Simulation summary

Compound & Symmetry & Method & Result & observed \\
\hline
orthorhombic CaBaGe & Pnma & HSE06 hybrid DFT & computed min. direct gap 0.66 eV & - \\
orthorhombic BiCaK & Pnma & HSE06 hybrid DFT & computed min. direct gap 1.42 eV & - \\
trigonal MgBaPBr & P3m1 & r2SCAN+rVV10 & computed min. direct gap 2.42 eV & - \\
orthorhombic PbGe₂S₃ & Ama2 & HSE06 hybrid DFT & computed min. direct gap 1.44 eV & - \\
CsPbF3 & Amm2 & HSE06 hybrid DFT & computed min. direct gap 4.38 eV & - \\
trigonal SnB₂O₃F₂ & P31m & HSE06 hybrid DFT & computed min. direct gap 5.95 eV & - \\
triclinic MgZnSe₄C₄N₄ & P1̄ & HSE06 hybrid DFT & computed min. direct gap 4.32 eV & - \\
tetragonal WTaLiO₆ & P4₂nm & HSE06 hybrid DFT & computed min. direct gap 3.25 eV; computed E_gap with SO coupling 3.25 eV & - \\
SrNbO2N & I4cm & HSE06 hybrid DFT & computed min. direct gap 2.87 eV & SrNbO2N (alloy, I4/mcm): band gap 1.9 eV (optical absorption edge) \\
elpasolite LaNaCs₂Cl₆ & Fm3̄m & HSE06 hybrid DFT & computed min. direct gap 6.52 eV & - \\
Li3CuZn2Te3Se & Cmc21 & HSE06 hybrid DFT & computed min. direct gap 1.78 eV; computed E_gap with SO coupling 1.63 eV; mass per unit volume 4.84 g/cm3; decomposition energy ΔE_d (compound minus competing phases) 109 meV per atom & - \\
orthorhombic HgSrSiS₄ & Ama2 & HSE06 hybrid DFT & computed min. direct gap 3.37 eV & - \\
LiZnP & F-43m & HSE06 hybrid DFT & computed min. direct gap 2.67 eV & - \\
K2HgSnTe4 & I-42m & HSE06 hybrid DFT & computed min. direct gap 1.36 eV & - \\
KCuO & I4/mmm & HSE06 hybrid DFT & computed min. direct gap 2.87 eV; mass per unit volume 3.27 g/cm3; decomposition energy ΔE_d (compound minus competing phases) -62 meV per atom & KCuO (KAgO type, I-4m2): density 3.27 g/cm³ (directly measured density) \\
KTlSe2 & I-42d & r2SCAN meta-GGA & computed min. direct gap 0.94 eV & - \\
tetragonal Lu₂O₆S & I4̄2m & HSE06 hybrid DFT & computed min. direct gap 7.17 eV & - \\
orthorhombic Th₂SiN₄ & Fddd & HSE06 hybrid DFT & computed min. direct gap 1.96 eV & - \\
monoclinic LiGe₂SbO₆ & C2/c & HSE06 hybrid DFT & computed min. direct gap 4.13 eV & - \\
BaPb2O3 & R-3m & r2SCAN meta-GGA & computed min. direct gap 1.89 eV & - \\
RbCu3Se2 & P-3m1 & HSE06 hybrid DFT & computed min. direct gap 2.87 eV; mass per unit volume 4.14 g/cm3; decomposition energy ΔE_d (compound minus competing phases) -30 meV per atom & - \\
orthorhombic BiAuNa₂ & Cmcm & r2SCAN meta-GGA & computed min. direct gap 0.58 eV & - \\
orthorhombic CrHgO₄ & Cmcm & HSE06 hybrid DFT & computed min. direct gap 2.73 eV & - \\
rhombohedral NbTaLi₂O₆ & R3 & HSE06 hybrid DFT & computed min. direct gap 5.72 eV & - \\
Tl3SbTe3 & R3m & HSE06 hybrid DFT & computed min. direct gap 0.85 eV & - \\
LiAlF4 & P21/c & r2SCAN+rVV10 & computed min. direct gap 8.80 eV & - \\
rhombohedral Cd₂LiBrCl₄ & R3m & r2SCAN+D4 & computed min. direct gap 3.72 eV & - \\
hexagonal PbIBr & P6̄m2 & rev-vdW-DF2 & computed min. direct gap 2.00 eV & - \\
rhombohedral Os₃ReSi₃P & R3 & r2SCAN meta-GGA & computed min. direct gap 0.79 eV & - \\
monoclinic Cs₂SbI₂Cl₃ & Cm & r2SCAN meta-GGA & computed min. direct gap 3.12 eV & - \\
orthorhombic NiO₂ & Pnnm & HSE06 hybrid DFT & computed min. direct gap 0.58 eV & - \\
TlLaMo2O8 & I-4 & HSE06 hybrid DFT & computed min. direct gap 3.23 eV & - \\